Calculated properties

MnCo₂In intermetallic [Fm3̄m, #225] (on the lattice of MnCo2Al) was studied in PBEsol, where its calculated bandgap energy equals 0.00 eV.

HgIn₄Sb₄Se [R3m, #160] (+0.8% uniaxial strain along [11-20]) was studied in HSE06, where its calculated bandgap energy equals 0.16 eV.

Rh₂Pt₇ intermetallic [Fmmm, #69] was studied in HSE06, where its calculated bandgap energy equals 0.00 eV.

Within HSE06, MnAu8Cu2 [C2/m] (+0.75% biaxial strain in the (100) plane) is found to have a calculated bandgap energy of 0.00 eV.

zinc-blende PoZn was studied in B3LYP, where its calculated bandgap energy equals 0.51 eV.

Within HSE06, ordered Cd₀.₅Hg₀.₂₅Zn₀.₂₅S [R3m, #160] is found to have a calculated bandgap energy of 1.59 eV.

the bismuth indium fluoride BiInF₆ [P3, #143] was studied in HSE06 (remark: doubtful: it relaxed to a cell whose proportions differ from the given one's by over 8%), where its calculated bandgap energy equals 5.12 eV.

Cd₄Hg₂S₃Se₃ [P3m1, #156] was studied in HSE06, where its calculated bandgap energy equals 0.97 eV.

Within PBEsol+DMFT, CN₃Ti₂V₂ [Cmmm, #65] (+3.6% uniaxial strain along [001], other dimensions held) is found to have a calculated bandgap energy of 0.00 eV.

the lithium aluminum selenide LiAlSe₂ [I4̄2d, #122] (-2.4% uniaxial strain along [100], other dimensions held) was studied in HSE06, where its calculated bandgap energy equals 3.96 eV. Experiment gives unstrained LiAlSe2 (Pna21) a band gap of 3.6 eV (powder, optical band gap).

ordered Fe₃Ga₀.₅In₀.₅ [P4/mmm, #123] was studied in HSE06 (remark: doubtful: it relaxed to a cell whose proportions differ from the given one's by over 8%), where its calculated bandgap energy equals 0.00 eV.

the zirconium titanium chromium nitride Zr₂Ti₂CrN₅ [Cm, #8] (spins parallel) was studied in sX-LDA, where its calculated bandgap energy equals 0.00 eV.

PtVMoTe6 [Cm] was studied in rev-vdW-DF2, where its calculated bandgap energy equals 0.00 eV.

Within HSE06, Zr4PtCu [I422] (+1% biaxial strain in the (100) plane) is found to have a calculated bandgap energy of 0.00 eV.

the lanthanum yttrium scandium oxide La₂YScO₆ [P6̄m2, #187] (-2% uniaxial strain along [0001]) was studied in rSCAN, where its calculated bandgap energy equals 2.10 eV.

C12H8AgN5S3 [C2] was studied in rVV10 (remark: doubtful: it relaxed to a cell whose proportions differ from the given one's by over 8%), where its calculated bandgap energy equals 0.00 eV.